DFT results

In the lab, Mg0.5Zn0.5O (alloy) shows a band gap of 4.5 eV (film, metastable solid solution). With DFT-PBE, we obtain for ordered Mg0.5Zn0.5O [C2, no. 5] (+1.5% uniaxial strain along [010]) a calculated Eg of 1.9 eV.

With DFT (LDA), we obtain for TiSr2GeO6 [Fm-3m, no. 225] (on the lattice of Sr2HfGeO6) an effective mass of electrons of 0.46 m₀.

Calculations on ordered GeS0.25Se0.75 [Pm, no. 6] with rev-vdW-DF2 yield an atomic volume of 23 Å³ per atom.

With DFT-PBEsol, we obtain for GaAlB2N4 [Cm] (+2.4% biaxial strain in the (001) plane) a distance from nitrogen to the furthest atom in its first coordination sphere of 1.856 Å and a perpendicular strain ε⊥ along the (001) normal of -1.272 %.

Calculations on Hg2AsI [R3m, no. 160] with SevenNet-0 (machine-learned potential) yield an incompressibility of 17 GPa.

Measurements on WSe2 (P63/mmc) find a volume of 20.26 Å³/atom (diffraction). With vdW-DF-cx, we obtain for 2H-WSe2 [P63/mmc] an atomic volume of 20 Å³ per atom.

With DFT-PBEsol, we obtain for NiMgO2 [R-3m, no. 166] (-1.2% biaxial strain in the (0001) plane) an atomic volume of 9 Å³ per atom.

Calculations on B2 RhY with DFT-PBE (remark: doubtful) yield a mean density of states in a window of roughly ±0.2 eV centred on EF of 0.371 states/eV per atom and a Fermi-surface average of vF of 3.640 10⁵ m/s.

Experimentally, unstrained Cu2CdGeSe4 (tetragonal stannite, I-42m) has a band gap of 1.2 eV (single crystal, 300 K, optical absorption). With PBEsol+U, we obtain for stannite Cu2CdGeSe4 [I-42m] (-1.2% biaxial strain in the (001) plane) (remark: doubtful: the gap is so narrow that the bands may be crossed or inverted) a calculated Eg of 0.1 eV.

Calculations on AlScLu2O6 [P4/mmm, no. 123] with B3LYP yield a calculated direct gap Eg,dir of 4.555 eV.

With DFT (LDA), we obtain for ordered MoS1.5Te0.5 [Imm2, no. 44] (remark: doubtful: the gap is so narrow that the bands may be inverted) an effective mass of electrons of 0.61 m₀.

With MACE-MPA-0 (machine-learned potential), we obtain for ordered NiSi0.25Ge0.75 [I4mm, no. 107] a wavenumber of the lowest-lying optical phonon at the Brillouin zone centre (negative if imaginary) of 64.04 cm-1.

Calculations on ordered Hf0.5Zr0.5N [P-3m1, no. 164] with WC yield a mean density of states in a window of roughly ±0.2 eV centred on EF of 0.368 states/eV per atom and a Fermi-surface average of vF of 4.145 10⁵ m/s.

With LAK, we obtain for Al2PbGeO6 [P-3m1, no. 164] a mean density of states in a window of roughly ±0.2 eV centred on EF of 0.092 states/eV per atom.

With DFT-PBE, we obtain for PtZn2 [Fm-3m] a c44 of 14.62 GPa, a Poisson's ratio (Hill) of 0.442, a longitudinal wave velocity of the polycrystalline aggregate of 3.457 km/s, a transverse acoustic velocity vT in polycrystalline form of 1.112 km/s and a Debye temperature from elastic constants of 144.4 K.

With PBE+D3(BJ), we obtain for HgPbTe2 [R3m, no. 160] (+2.4% biaxial strain in the (0001) plane) an atomic volume of 39 Å³ per atom.